DFT results

| crystal | space group | case | functional | remark | volume [Å³ per atom] | experiment |
|---|---|---|---|---|---|---|
| Al3CuMg3Si2 | P-62m, No. 189 | - | PET-OMat-S (machine-learned potential) | - | 17.1 | - |
| ordered MgSn0.25Ge0.75N2 | P1, No. 1 | - | PBEsol | - | 12.3 | - |
| ZrO2 | C2/m, No. 12 | - | r²SCAN | - | 14.9 | ZrO2 (P21/c): volume = 11.74 Å³/atom (diffraction) |
| AuRhTa2 | P4/mmm, No. 123 | - | BEEF-vdW | - | 16.8 | - |
| W2SnS3Se3 | Cm | - | r²SCAN+D3(BJ) | - | 21.0 | - |
| InBiSe3 | R3m, No. 160 | at a pressure of 3 GPa | optB88-vdW | - | 25.9 | - |
| MgSc2O4 | R3m, No. 160 | - | PBEsol | - | 12.0 | - |
| NiFeRe | P3m1, No. 156 | - | r²SCAN | not the ground state; doubtful | 12.7 | - |